DFT results

GaGeTe (space group P-3m1) was studied in r2SCAN+rVV10, where its volume per atom equals 30 A^3/atom. Experimentally, PbTeO3 (C2/c) has a volume of 17.79 Å³/atom (diffraction). Within HSE06, PbTeO3 (space group R3m) is found to have a volume per atom of 24 A^3/atom. When CaCl2 (Pnnm) is measured, the volume is 28.09 Å³/atom (diffraction). Within HSE06, CaCl<sub>2</sub> (space group I-42d) is found to have a volume per atom of 38 A^3/atom. YOTeI (space group P4/nmm) was studied in r2SCAN+rVV10, where its volume per atom equals 27 A^3/atom. Al<sub>2</sub>Au<sub>2</sub>La (space group P4/nmm) was studied in r2SCAN, where its volume per atom equals 21 A^3/atom. Experimentally, PbI2 (R-3m) has a volume of 41.84 Å³/atom (diffraction). Within r2SCAN+rVV10, PbI<sub>2</sub> (space group P-62m) is found to have a volume per atom of 36 A^3/atom. In the lab, Cu2KSe2 (Fmmm) shows a volume of 21.91 Å³/atom (diffraction). Cu<sub>2</sub>KSe<sub>2</sub> (space group C2/m) was studied in r2SCAN+rVV10, where its volume per atom equals 24 A^3/atom. Within r2SCAN, NaLiUO4 (space group Pmc21) is found to have a volume per atom of 13 A^3/atom. As measured, Lu2CaO4 (Pnma) has a volume of 13.29 Å³/atom (diffraction). Within r2SCAN, Lu<sub>2</sub>CaO<sub>4</sub> (space group Pnma) is found to have a volume per atom of 13 A^3/atom. Within r2SCAN, CuPt<sub>3</sub>NiY (space group P-6m2) is found to have a volume per atom of 16 A^3/atom. Hf<sub>2</sub>Si<sub>2</sub>SeS (space group P4mm) was studied in r2SCAN, where its volume per atom equals 18 A^3/atom. Ba<sub>3</sub>Ge<sub>3</sub>I<sub>2</sub> (space group C2/m) was studied in r2SCAN+rVV10, where its volume per atom equals 36 A^3/atom.